First-principles data

Calculations on Rb2CaHgF6 (#225) with LDA yield an elastic tensor component C12 of 39.96 GPa. Experimentally, VC (cubic, Fm-3m) has a Poisson's ratio of 0.22. Calculations on WC-type vanadium monocarbide with GGA-PBEsol yield an elastic tensor component C12 of 174.4 GPa, an elastic tensor component C13 of 165.1 GPa, an elastic tensor component C33 of 714.0 GPa, an elastic tensor component C44 of 118.4 GPa, a maximum atom-resolved spin moment of 0.498 μ_B and a Voigt-Reuss-Hill Poisson ratio ν_VRH of 0.282. With GGA-PBEsol, we obtain for CoNiSn (#216) (remark: not the ground state) an elastic tensor component C12 of 119.3 GPa, an elastic tensor component C44 of 26.83 GPa, a maximum atom-resolved spin moment of 1.287 μ_B, a Voigt-Reuss-Hill Poisson ratio ν_VRH of 0.409, a polycrystalline longitudinal sound velocity of 4.481 km/s and a speed of sound (shear waves, polycrystal) of 1.757 km/s. Calculations on ReNiSn (#216) with r²SCAN yield an elastic tensor component C12 of 121.7 GPa, an elastic tensor component C44 of 59.31 GPa, a maximum atom-resolved spin moment of 2.262 μ_B, a Voigt-Reuss-Hill Poisson ratio ν_VRH of 0.336, a polycrystalline longitudinal sound velocity of 4.531 km/s and a speed of sound (shear waves, polycrystal) of 2.252 km/s. Experiment gives Co2FeSi (Fm-3m) an ordered moment of 2.6 μB (L2_1 full Heusler, for Fe, 300 K, XMCD at L2). With GGA-PBEsol, we obtain for Heusler Co2FeSi an elastic tensor component C12 of 207.1 GPa, an elastic tensor component C44 of 143.8 GPa, a maximum atom-resolved spin moment of 2.685 μ_B, a Voigt-Reuss-Hill Poisson ratio ν_VRH of 0.342, a polycrystalline longitudinal sound velocity of 6.558 km/s and a speed of sound (shear waves, polycrystal) of 3.213 km/s. With GGA-PBEsol, we obtain for rock salt neptunium monotelluride an elastic tensor component C12 of 0.17 GPa, an elastic tensor component C44 of 9.85 GPa, a maximum atom-resolved spin moment of 3.896 μ_B and a Voigt-Reuss-Hill Poisson ratio ν_VRH of 0.301. Calculations on CrCd3 (#221) with GGA-PBEsol (remark: not the ground state) yield an elastic tensor component C12 of 66.33 GPa, an elastic tensor component C44 of 43.42 GPa, a maximum atom-resolved spin moment of 3.550 μ_B, a Voigt-Reuss-Hill Poisson ratio ν_VRH of 0.339, a polycrystalline longitudinal sound velocity of 3.618 km/s and a speed of sound (shear waves, polycrystal) of 1.788 km/s. Calculations on FePt2Cd (P4/mmm) with GGA-PBEsol yield an elastic tensor component C12 of 104.7 GPa, an elastic tensor component C13 of 162.6 GPa, an elastic tensor component C33 of 264.1 GPa, an elastic tensor component C44 of 83.40 GPa, a maximum atom-resolved spin moment of 2.984 μ_B and a magnetocrystalline anisotropy energy (MAE, easy axis positive) of -0.418 meV/atom. Calculations on Hf2CrIr (#123) with GGA-PBEsol yield an elastic tensor component C12 of 171.2 GPa, an elastic tensor component C13 of 136.9 GPa, an elastic tensor component C33 of 309.3 GPa, an elastic tensor component C44 of 85.63 GPa, a maximum atom-resolved spin moment of 1.009 μ_B and a Voigt-Reuss-Hill Poisson ratio ν_VRH of 0.337. With GGA-PBEsol, we obtain for FeGa (#221) an elastic tensor component C12 of 166.9 GPa, an elastic tensor component C44 of 137.6 GPa, a maximum atom-resolved spin moment of 0.718 μ_B, a Voigt-Reuss-Hill Poisson ratio ν_VRH of 0.301, a polycrystalline longitudinal sound velocity of 5.996 km/s and a speed of sound (shear waves, polycrystal) of 3.198 km/s. In experiments on Ni (Fm-3m), the C12 is 147.3 GPa (fcc), the C44 is 124.2 GPa (fcc), the ordered moment is 0.6 μB (fcc, for Ni, 0 K, neutron diffraction), the Poisson's ratio is 0.31 (fcc), the longitudinal speed of sound is 5600 m/s (298 K) and the transverse speed of sound is 2990 m/s (polycrystal, unmagnetized). With GGA-PBEsol, we obtain for fcc nickel an elastic tensor component C12 of 183.3 GPa, an elastic tensor component C44 of 148.9 GPa, a maximum atom-resolved spin moment of 0.628 μ_B, a Voigt-Reuss-Hill Poisson ratio ν_VRH of 0.296, a polycrystalline longitudinal sound velocity of 6.283 km/s and a speed of sound (shear waves, polycrystal) of 3.383 km/s. Measurements on VPt3 (phase not stated) find an ordered moment of 1 μB (for V, 1.7 K, atomically ordered). With r²SCAN, we obtain for L12 VPt3 an elastic tensor component C12 of 192.8 GPa, an elastic tensor component C44 of 142.3 GPa, a maximum atom-resolved spin moment of 1.736 μ_B, a Voigt-Reuss-Hill Poisson ratio ν_VRH of 0.298, a polycrystalline longitudinal sound velocity of 4.777 km/s and a speed of sound (shear waves, polycrystal) of 2.561 km/s. In the lab, UAs (Fm-3m) shows an ordered moment of 2.2 μB (for U). With GGA-PBEsol, we obtain for rock salt uranium arsenide an elastic tensor component C12 of 7.42 GPa, an elastic tensor component C44 of 8.52 GPa, a maximum atom-resolved spin moment of 1.843 μ_B and a Voigt-Reuss-Hill Poisson ratio ν_VRH of 0.334. Calculations on CrFe2Al (#216) with r²SCAN yield an elastic tensor component C12 of 91.91 GPa, an elastic tensor component C44 of 118.9 GPa, a maximum atom-resolved spin moment of 2.764 μ_B, a Voigt-Reuss-Hill Poisson ratio ν_VRH of 0.235, a polycrystalline longitudinal sound velocity of 5.896 km/s and a speed of sound (shear waves, polycrystal) of 3.469 km/s. With GGA-PBEsol, we obtain for half-Heusler ErNiBi an elastic tensor component C12 of 39.23 GPa, an elastic tensor component C44 of 38.05 GPa, a maximum atom-resolved spin moment of 2.622 μ_B, a Voigt-Reuss-Hill Poisson ratio ν_VRH of 0.259, a polycrystalline longitudinal sound velocity of 3.586 km/s and a speed of sound (shear waves, polycrystal) of 2.045 km/s. With LDA, we obtain for NiPd2Co (#139) an elastic tensor component C12 of 184.3 GPa, an elastic tensor component C13 of 195.7 GPa, an elastic tensor component C33 of 310.9 GPa, an elastic tensor component C44 of 140.4 GPa, a maximum atom-resolved spin moment of 1.883 μ_B and a magnetocrystalline anisotropy energy (MAE, easy axis positive) of 0.008 meV/atom. With GGA-PBEsol, we obtain for HfZrNiCo (#216) (on the lattice of HfZrRuCo) an elastic tensor component C12 of 101.3 GPa, an elastic tensor component C44 of 38.36 GPa, a maximum atom-resolved spin moment of 0.540 μ_B, a Voigt-Reuss-Hill Poisson ratio ν_VRH of 0.363, a polycrystalline longitudinal sound velocity of 4.218 km/s and a speed of sound (shear waves, polycrystal) of 1.956 km/s. When Co2MnGa (Fm-3m) is measured, the ordered moment is 3 μB (L21, for Mn). With r²SCAN, we obtain for Heusler Co2MnGa an elastic tensor component C12 of 150.4 GPa, an elastic tensor component C44 of 155.6 GPa, a maximum atom-resolved spin moment of 3.034 μ_B, a Voigt-Reuss-Hill Poisson ratio ν_VRH of 0.270, a polycrystalline longitudinal sound velocity of 6.024 km/s and a speed of sound (shear waves, polycrystal) of 3.381 km/s. With r²SCAN, we obtain for TiCoPtZn (#216) (remark: not the ground state) an elastic tensor component C12 of 155.4 GPa, an elastic tensor component C44 of 111.3 GPa, a maximum atom-resolved spin moment of 1.467 μ_B, a Voigt-Reuss-Hill Poisson ratio ν_VRH of 0.324, a polycrystalline longitudinal sound velocity of 4.989 km/s and a speed of sound (shear waves, polycrystal) of 2.545 km/s. Calculations on VCo3 (#139) with GGA-PBEsol yield an elastic tensor component C12 of 196.9 GPa, an elastic tensor component C13 of 180.2 GPa, an elastic tensor component C33 of 319.6 GPa, an elastic tensor component C44 of 175.1 GPa, a maximum atom-resolved spin moment of 0.969 μ_B and a Voigt-Reuss-Hill Poisson ratio ν_VRH of 0.271. With GGA-PBEsol, we obtain for SrNiO2 (P4/mmm) an elastic tensor component C12 of 137.4 GPa, an elastic tensor component C13 of 63.37 GPa, an elastic tensor component C33 of 179.6 GPa, an elastic tensor component C44 of 65.06 GPa, a maximum atom-resolved spin moment of 0.444 μ_B and a Voigt-Reuss-Hill Poisson ratio ν_VRH of 0.264. With LDA, we obtain for UPtSn (#216) an elastic tensor component C12 of 100.8 GPa, an elastic tensor component C44 of 35.05 GPa, a maximum atom-resolved spin moment of 1.796 μ_B, a Voigt-Reuss-Hill Poisson ratio ν_VRH of 0.362, a polycrystalline longitudinal sound velocity of 3.798 km/s and a speed of sound (shear waves, polycrystal) of 1.765 km/s. With r²SCAN, we obtain for Cu2MnGa (#225) an elastic tensor component C12 of 122.4 GPa, an elastic tensor component C44 of 96.69 GPa, a maximum atom-resolved spin moment of 3.884 μ_B and a Voigt-Reuss-Hill Poisson ratio ν_VRH of 0.363. With GGA-PBEsol, we obtain for Ni2Pt (P-3m1) an elastic tensor component C12 of 178.6 GPa, an elastic tensor component C13 of 146.7 GPa, an elastic tensor component C33 of 395.2 GPa, an elastic tensor component C44 of 92.12 GPa, a maximum atom-resolved spin moment of 0.713 μ_B and a Voigt-Reuss-Hill Poisson ratio ν_VRH of 0.308. Calculations on TaMnNi2 (P4/mmm) with r²SCAN yield an elastic tensor component C12 of 172.4 GPa, an elastic tensor component C13 of 146.0 GPa, an elastic tensor component C33 of 354.4 GPa, an elastic tensor component C44 of 139.8 GPa, a maximum atom-resolved spin moment of 2.550 μ_B and a Voigt-Reuss-Hill Poisson ratio ν_VRH of 0.279.